compound & space group & case & experiment & method & remark & result \\
\hline
Sr2MnCoO6 & P4/mmm & - & - & DFT-PBEsol & - & average DOS within approximately ±0.2 eV of the Fermi level 0.624 states/eV per atom; spin polarisation in the vicinity of the Fermi level 2.15 %; maximum local spin moment 2.431 μ_B \\
GeSi2N4 & P21/m & -1% biaxial strain in the (001) plane & - & HSE06@PBE & - & computed minimum vertical band gap 5.192 eV \\
AlBP2 & P-6m2 & - & - & PBE+D3(BJ) & - & density 2.146 g/cc; average nearest-neighbor distance 2.094 angstrom; a-axis length 3.627 angstrom; lattice parameter c 6.776 angstrom; mean bond length between the P site and its 3 nearest neighbours 2.094 angstrom \\
Mn2Te3 & R-3c & -1.6% biaxial strain parallel to (0001) & - & DFT (LDA) & - & total magnetic moment per atom 0.00 μ_B/atom \\
Ni6MoSi6 & P6/mmm & - & - & optB86b-vdW & - & volume per atom 11.8 Å³/atom \\
SnCdO2 & P4mm & - & - & PBE+D3(BJ) & - & formation energy -1.02 eV atom⁻¹ \\
Al5GaN6 & P31m & - & - & DFT-PBEsol & - & a-axis length 5.409 angstrom; lattice parameter c 5.025 angstrom; density 3.764 g/cc; average nearest-neighbor distance 1.895 angstrom \\
HfSi2C3 & P3m1 & - & - & DFT (r2SCAN) & - & volume per atom 12.1 Å³/atom \\
Ni6SiTe2 & I4mm & - & - & PET-OMat-S (machine-learned potential) & - & bulk modulus K 117 GPa \\
GaAlSe3 & C2/m & - & - & PBEsol+D3(BJ) & doubtful: the gap is so narrow that the bands may be inverted & directionally averaged hole effective mass (harmonic mean) 0.385 mₑ \\
SnPbTe2 & R-3m & - & Pb0.5Sn0.5Te (alloy, cubic rocksalt, Fm-3m): highest zone-centre phonon 41.13 cm⁻¹ (300 K, inelastic neutron scattering) & DFT-PBE & without LO-TO splitting & ω_max(Γ) 105 cm-1 \\
LiHf5 & P-62m & - & - & SevenNet-0 (machine-learned potential) & - & bulk modulus K 93 GPa \\